First-principles data

tetradymite Bi<sub>2</sub>Te<sub>2</sub>S, As<sub>Te</sub>, on 1 of 14 sublattice sites
functional: HSE06+D3(BJ)
calculated widest gap near the Fermi level: 0.380 eV
calculated gap between filled and empty levels: 0.000 eV
experimental value: undoped Bi2Te2S (R-3m): band gap = 0.22 eV (polycrystal, from the Seebeck coefficient against temperature)

ScSi2NbO8 in I-4, Bi substituting for Si (site 2 of 2), 1 in 4
functional: DFT-HSE06
calculated widest gap near the Fermi level: 2.308 eV
calculated gap between filled and empty levels: 0.688 eV
net spin moment of the cell: 1 μB
largest spin moment on one atom: 0.209 μB

ZnO<sub>2</sub> in Pa-3, Mg<sub>Zn</sub>, 25% Mg-doped
functional: DFT-HSE06
calculated widest gap near the Fermi level: 4.802 eV
calculated gap between filled and empty levels: 4.802 eV
experimental value: ZnO2 (Pa-3): band gap = 4.6 eV (nanostructure, optical absorption)

Cd<sub>4</sub>Se<sub>3</sub>Te in Amm2, Se<sub>i</sub><sup>0</sup>, 32-atom simulation cell
functional: r2SCAN+D4
calculated widest gap near the Fermi level: 0.980 eV
calculated gap between filled and empty levels: 0.980 eV